Computed values

Pb₃C₂Ge (P3m1) by DFT-LDA -> density of states within about 0.4 eV of the Fermi energy 0.257 states/eV per atom
Hf₃V₂N₅ (R3̄m) by DFT (PBEsol) -> density of states within about 0.2 eV of the Fermi energy 0.474 states/eV per atom
AlB5P6 (Amm2), at 2 GPa by GFN1-xTB (tight binding) -> average volume per atom 16 Å3/atom
Zr₅Al₂C₃ (R3̄m) by PET-MAD-S 1.6 (machine-learned potential) -> GH 98.60 GPa, Hill-averaged Young's modulus 235.4 GPa
VNiF (R3m) by DFT-LDA -> density of states within about 0.2 eV of the Fermi energy 0.996 states/eV per atom, mean Fermi velocity ⟨vF⟩ 2.498 10⁵ m/s
IrCo₃ (R3̄m) by r2SCAN meta-GGA (remark: doubtful: it includes the strain energy of another functional's geometry) -> formation energy per atom 0.1 eV/atom
CsRbBr₈ (Pc) by PET-OMat-S (machine-learned potential) -> average volume per atom 41 Å3/atom
Sc₃AlO₆ (Cm), under uniaxial strain of +0.8% in the [010] direction by rigid-ion Morse (force field) -> elastic strain energy 0.559 meV per atom, uniaxial tensile stress (negative in compression) 1.949 GPa
ZnCoGaO₄ (Imma) by PBE+U -> unit-cell edge length a 5.851 Å, b 5.900 Å, unit-cell parameter c 8.320 Å
trigonal selenium, (0001) biaxial strain, ε = +2% by r2SCAN+D3(BJ) (remark: doubtful) -> unit-cell edge length a 4.411 Å [measured: unstrained Se (grey hexagonal, P3121): a = 4.366, c = 4.959 Å]
WNb₂CN₂ (P6̄m2) by DFT (PBEsol) -> average volume per atom 11 Å3/atom
PtNiGe2 (Pmn21), -3% uniaxial strain along [010] by DFT (PBEsol) -> unit-cell edge length a 3.666 Å, b 5.330 Å, unit-cell parameter c 5.999 Å, calculated density 11.30 g/cm³, average nearest-neighbor distance ⟨dNN⟩ 2.418 Å, min. Pt–1NN distance 2.400 Å
CoPdGeSi (Pmn2₁) by DFT (PBEsol) -> average volume per atom 14 Å3/atom
Mn2FeTe3 (R-3c), at 4 GPa by DFT (PBEsol) -> net spin moment 0.9 μB per atom
palladium (Cmcm) by DFT (PBE) -> average volume per atom 16 Å3/atom [measured: Pd (Fm-3m): volume 14.75 Å³/atom (diffraction)]
WCrGa8 (C2/m) by DFT (PBE) -> net spin moment 0.2 μB per atom
GeBi2STe3, sheet by HSE06@PBE (remark: doubtful) -> ionization potential 5.4 eV
CsCl-type AgLa (Pm-3m) by DFT (PBE) -> calculated density 7.279 g/cm³, average nearest-neighbor distance ⟨dNN⟩ 3.319 Å, unit-cell edge length a 3.833 Å, average distance from the La site to its 8 nearest neighbors 3.319 Å [measured: a = 3.814 Å (CsCl type, polycrystal, 298 K, X-ray diffraction)]
Sn₃Si (P4̄m2) by DFT (PBEsol) -> incompressibility 50 GPa
Zn₂STe (R3m) by DFT (PBE) -> electron effective mass m* 0.12 m_e
CoPt2Ni (R3m) by DFT (PBEsol) -> unit-cell edge length a 2.662 Å, unit-cell parameter c 25.54 Å, calculated density 16.14 g/cm³, average nearest-neighbor distance ⟨dNN⟩ 2.515 Å
MgCdTe2 (I-42d), +1% uniaxial strain along [001] by DFT (PBE) -> average volume per atom 35 Å3/atom
stannite Ag₂CdSnS₄ by r2SCAN meta-GGA -> formation energy per atom -0.5 eV/atom [measured: Ag2CdSnS4 (phase not stated): formation enthalpy -383.3 kJ/mol (298 K)]
Cd₃ZnCl₈, nanosheet by AM05 -> ionization potential 7.7 eV